DFT results

When Tl2TeCl6 [Fm-3m] (at 1 GPa) is calculated with r²SCAN, the average volume per atom is 27.7 Å³/atom. Experimentally, Tl2TeCl6 (Fm-3m) at ambient pressure has a volume of 28.68 Å³/atom (diffraction).